We ran DFT (PBEsol) on Nb2 Si4 Ta1 Ti1 (Pmm2, no. 25) (-2% strain applied along the [100] axis) and found that its first-shell Si bond distance (max.) is 2.937 Å and its average lateral strain is 1.032 %. We ran DFT-LDA on W (Im-3m) and found that its c44 is 150.7 GPa, its νH is 0.296, its polycrystalline longitudinal sound velocity is 5.300 km s⁻¹, its vt (polycrystal) is 2.852 km s⁻¹ and its Debye temperature (elastic) is 380.5 K. Experimentally, W (Im-3m) has a C44 of 151.4 GPa (single crystal), a Poisson's ratio of 0.27 (polycrystal, 298 K), a longitudinal speed of sound of 5.18 km/s (ultrasonic), a transverse speed of sound of 2.9 km/s and a Debye temperature of 310 K (3-layer polytype, calorimetric, Debye curve fitted where Cm = half of 3R). When Cd1 Cs1 O6 P3 (R3, no. 146) is calculated with MACE-MPA-0+D3(BJ) (machine-learned potential), the formation energy is -1.86 eV/atom. When Al1 B2 N3 (Fmm2, no. 42) (pressure: 2 GPa) is calculated with GW (G0W0 from PBE), the computed minimum vertical band gap is 4.975 eV. We ran PET-OMAD-S+D3(BJ) (machine-learned potential) on Mg1 O4 Zn3 (P3m1, no. 156) (+1.6% strain along [1-100], no Poisson relaxation) and found that its ΔE vs. the undeformed cell is 1.818 meV per atom and its stress along the uniaxial loading direction (positive for tension) is 3.133 GPa. We ran PBE+D3(BJ)+SOC on cubic InAs (F-43m, no. 216) (+2% strain along [001], no Poisson relaxation) and found that its ΔE vs. the undeformed cell is 2.769 meV per atom and its stress along the uniaxial loading direction (positive for tension) is 1.505 GPa. When Hf3 O8 Sn1 (C222, no. 21) is calculated with r2SCAN meta-GGA, the volume per atom is 13.8 Å³/atom. We ran DFT (PBEsol) on orthorhombic tridymite (SiO2) (C222_1, no. 20) ((001)-plane biaxial strain: +1.5%, cell clamped out of plane) and found that its total (electronic + ionic) dielectric constant is 3.9. Experiment gives unstrained SiO2 (amorphous, quartz glass) a static permittivity of 3.8. When h-BN (P6_3/mmc, no. 194) (+2% strain applied along the [11-20] axis) is calculated with rev-vdW-DF2, the ΔE vs. the undeformed cell is 8.948 meV per atom and the stress along the uniaxial loading direction (positive for tension) is 15.87 GPa. We ran DFT (PBEsol) on Co6 Ge3 Si3 V1 (P6mm, no. 183) and found that its formation energy is -0.42 eV/atom. When Mn1 P2 V1 (Pmn2_1, no. 31) (-3% strain applied along the [100] axis) is calculated with PET-MAD-S 1.6 (machine-learned potential), the volume per atom is 11.9 Å³/atom. When a sheet of Cu1 O6 Sn5 is calculated with PBE+D3(BJ)+U (remark: doubtful), the work function Φ is 5.19 eV. When Ga2TeSe (R3m) (+0.75% uniaxial strain along [1-100]) is calculated with PBE0@PBE (remark: doubtful: the step to a band edge, which was taken from another method's bands, may not hold here), the computed energy gap is 1.01 eV. Experiment gives GaTe0.5Se0.5 (alloy, monoclinic, C2/m) a band gap of 1.8 eV (nanostructure, photoluminescence). We ran optB88-vdW on S4 Ta1 W1 (P-3m1, no. 164) (remark: doubtful) and found that its average DOS within approximately ±0.4 eV of the Fermi level is 0.323 states/eV per atom. We ran DFT (PBE) on N4 Si3 (P31c, no. 159) (lattice fixed to that of Ge3N4) and found that its me* is 0.32 m₀. Measurements on N4 Si3 (amorphous) find an electron mass of 0.5 m_e (film, approximate value). When cubic BaSnO3 (-2.4% isotropic strain within the (110) plane) is calculated with DFT (PBE) (remark: without LO-TO splitting), the top zone-centre optical mode is 664 1/cm. Measurements on BaSnO3 (cubic perovskite, Pm-3m) find a highest zone-centre phonon of 723 cm⁻¹ (single crystal, LO3 mode, flux-grown, far-IR spectroscopy).